{"compound": "trigonal Au2CrO2", "space_group": "P-3m1, no. 164", "system": "biaxially strained by +1% in the (0001) plane", "method": "MS-PBEl", "remark": "doubtful: the k-mesh, or the interpolation on it, may be too coarse", "magnetization M [μB per atom]": 0.54}
{"compound": "orthorhombic LaRhGa", "space_group": "Amm2, no. 38", "method": "HSE06 hybrid DFT", "remark": "doubtful: it includes the strain energy of another functional's geometry", "enthalpy of formation [eV/atom]": -0.90}
{"compound": "tetragonal TaCuSi2", "space_group": "P4/nmm, no. 129", "method": "r²SCAN+SOC", "atomic volume [A^3/atom]": 13.9}
{"compound": "wolframite-type MgMoO4", "space_group": "P2/c, no. 13", "system": "biaxially strained by -2.4% in the (001) plane", "method": "HISS", "computed Eg (direct) [eV]": 4.690, "measured": "unstrained MgMoO4 (C2/m): band gap = 4.97 eV (single crystal, optical absorption edge)"}
{"compound": "tetragonal TaSi", "space_group": "I4_1md, no. 109", "method": "r2SCAN meta-GGA", "enthalpy of formation [eV/atom]": -0.12}
{"compound": "tetragonal Au2ZnGeTe4", "space_group": "I-4, no. 82", "method": "r2SCAN meta-GGA", "frequency of the lowest Γ-point optical mode (negative values denote imaginary frequencies) [cm^-1]": 18.73, "average lattice thermal conductivity at 300 K [W m⁻¹ K⁻¹]": 0.339, "lattice thermal conductivity κ⊥ (normal to c) at 300 K [W m⁻¹ K⁻¹]": 0.340, "average κL at 300 K (isotopically pure) [W m⁻¹ K⁻¹]": 0.344}
{"compound": "Mg2ZnCdSe4", "space_group": "Cm", "system": "+3% biaxial strain in the (010) plane", "method": "r2SCAN meta-GGA", "energy relative to the unstrained structure [meV/atom]": 13.18, "direction-averaged in-plane stress σip (positive for tension) [GPa]": 2.686}
{"compound": "V2AlC MAX phase", "space_group": "P63/mmc", "system": "+3% uniaxial strain along [1-100]", "method": "DFT (PBEsol)", "atomic volume [A^3/atom]": 11.9}
{"compound": "trigonal Mg2Y2LuIn", "space_group": "P-3m1, no. 164", "method": "DFT (PBEsol)", "DOS within ~0.4 eV of EF [states/eV per atom]": 0.799, "Hill-averaged shear modulus GH [GPa]": 31.10, "E_VRH [GPa]": 77.98, "elastic stiffness constant C11 [GPa]": 114.9, "elastic stiffness constant C12 [GPa]": 31.18, "elastic stiffness constant C13 [GPa]": 15.31}
{"compound": "tetragonal MoCu2Ni", "space_group": "P4/mmm, no. 123", "method": "HSE12s", "remark": "doubtful: a missing or small moment may come from starting with too little spin, or none; without LO-TO splitting", "highest phonon wavenumber at q = 0 (without LO–TO splitting) [cm^-1]": 243}
{"compound": "cubic TaRhNi4", "space_group": "F-43m, no. 216", "system": "biaxially strained by -1.5% in the (001) plane", "method": "SCAN+rVV10", "DOS within ~0.2 eV of EF [states/eV per atom]": 0.997}
{"compound": "tetragonal Nb2Ge3", "space_group": "I4/mmm, no. 139", "method": "r2SCAN meta-GGA", "room-temperature resistivity [μΩ cm]": 47.2}
{"compound": "MnSiAl", "space_group": "P42/mmc", "method": "AM05", "DOS within ~0.2 eV of EF [states/eV per atom]": 0.531, "spin polarization near EF [%]": -4.39, "max. atomic spin moment ms [μ_B]": 0.963}
{"compound": "rhombohedral Pb2Ge2STe3", "space_group": "R3m, no. 160", "method": "HSE06 hybrid DFT", "atomic volume [A^3/atom]": 29.3}
{"compound": "trigonal Na3HCl2", "space_group": "P-3m1, no. 164", "method": "GAM", "atomic volume [A^3/atom]": 20.9}
{"compound": "hexagonal TiPtGe", "space_group": "P-62m, no. 189", "method": "r²SCAN-L", "DOS within ~0.2 eV of EF [states/eV per atom]": 0.566}
{"compound": "monoclinic Al3N2As", "space_group": "Cm, no. 8", "method": "HSE06 hybrid DFT", "computed energy band gap [eV]": 0.00}
{"compound": "rhombohedral Pb7STe6", "space_group": "R-3m, no. 166", "method": "DFT (PBEsol)", "enthalpy of formation [eV/atom]": -0.39}
{"compound": "trigonal HfZrSnSe6", "space_group": "P312, no. 149", "method": "r²SCAN+D3(BJ)", "frequency of the lowest Γ-point optical mode (negative values denote imaginary frequencies) [cm^-1]": 43.26}
{"compound": "rhombohedral Pb5S4Se", "space_group": "R-3m, no. 166", "method": "DFT (PBEsol)", "elastic stiffness constant C33 [GPa]": 84.19, "elastic stiffness constant C44 [GPa]": 50.19, "polycrystalline Poisson's ratio ν (Hill average)": 0.267, "polycrystalline longitudinal elastic wave velocity vl [km s⁻¹]": 3.595, "vt (polycrystal) [km s⁻¹]": 2.027, "elastic Debye temperature θD [K]": 226.0}
{"compound": "trigonal Mg5ZnS2Te4", "space_group": "P3m1, no. 156", "method": "r²SCAN+SOC", "CBM effective mass [m0]": 0.22}
{"compound": "rhombohedral BaSb2B2O7", "space_group": "R32, no. 155", "method": "r²SCAN+D3(BJ)-ATM", "computed energy band gap [eV]": 2.95}
{"compound": "Ba2CdCu", "space_group": "R3m", "method": "MACE-MPA-0 (machine-learned potential)", "remark": "without LO-TO splitting", "highest phonon wavenumber at q = 0 (without LO–TO splitting) [cm^-1]": 113}
{"compound": "tetragonal CuInSiSe4", "space_group": "I-4, no. 82", "method": "DFT (PBEsol)", "remark": "without LO-TO splitting", "highest phonon wavenumber at q = 0 (without LO–TO splitting) [cm^-1]": 411}